Calculated properties

Experiment gives GaTe (C2/m) a volume of 29.94 Å³/atom (diffraction). revTPSS gives monoclinic GaTe in C2/m an average volume per atom of 31.9 A^3/atom.

r2SCAN meta-GGA predicts that akermanite Ca₂MgSi₂O₇ has an ε∞ of 2.74.

In experiments on Ba3Dy2P4S16 (Pbcn), a = 19.112, b = 10.265, c = 12.602 Å (293 K, diffraction, on the paper's own axes). rVV10 predicts that Ba₃Dy₂P₄S₁₆ in Pbcn has an a-axis length of 19.220 Å, a unit-cell edge length b of 10.305 Å and a unit-cell parameter c of 12.696 Å.

In experiments on ScAl2 (Fd-3m), the formation enthalpy is -141.6 kJ/mol, or -0.4892 eV/atom (reaction calorimetry). vdW-DF-cx predicts that cubic Laves phase ScAl₂ has an E_form of -0.50 eV/atom.

In experiments on InCl (P213), the formation enthalpy is -186.2 kJ/mol (298.15 K). MACE-MPA-0 (a learned potential that was trained on PBE), at its own relaxed structure and not DFT's gives alpha-InCl an E_form of -0.82 eV/atom.

revPBE+D3 gives Zn2MoO4(SeO3) in P21 (remark: D3 may have made this false) an E_form of -1.39 eV/atom.

BLYP predicts that Co₂Al₅ in P6₃/mmc has a Co spin moment of 0.00 μ_B.

SCAN gives Ir3Ge7-type Mo₃Sb₇ an average volume per atom of 21.8 A^3/atom.

Experiment gives Mg(OH)2 (P-3m1) a formation enthalpy of -924.3 kJ/mol (at 298 K). LAK predicts that brucite Mg(OH)2 in P-3m1 has an E_form of -1.91 eV/atom.

As measured, ZrO2 (monoclinic, P21/c) has a highest zone-centre phonon of 753 cm⁻¹ (powder, Raman spectroscopy). BLYP predicts that cubic ZrO₂ (remark: without LO-TO splitting) has a highest phonon wavenumber at q = 0 (without LO–TO splitting) of 538 cm-1.

r²SCANh gives SrCd2Sb2 in P-3m1 an E_form of -0.69 eV/atom.

In the lab, PtS (P42/mmc) shows a band gap of 1.4 eV (powder, diffuse reflectance). r²SCAN with independent particles and HSE06's gap, where absorption reaches 1 per μm gives PtS in P4₂/mmc (geometry optimized with r2SCAN) (remark: by direct transitions alone, 0.48 eV above the indirect gap) a calculated optical gap E_opt of 2.13 eV.

Experimentally, Cs2NaBiCl6 (Fm-3m) has a volume of 31.87 Å³/atom (298 K, diffraction). MS2 predicts that Cs2NaBiCl6 in Fm-3m has an average volume per atom of 32.1 A^3/atom.

Experiment gives MgNb2O6 (Pbcn) a static permittivity of 21.7 (powder, microwave dielectric measurement). HSEsol predicts that columbite MgNb₂O₆ has a total (electronic + ionic) dielectric constant of 20.3.

vdW-DF3-opt2 gives grossular (Ca₃Al₂Si₃O₁₂) a calculated lowest direct bandgap of 5.14 eV.

vdW-DF2 gives Pb₇Bi₄Se₁₃ in C2/m an E_form of -0.52 eV/atom.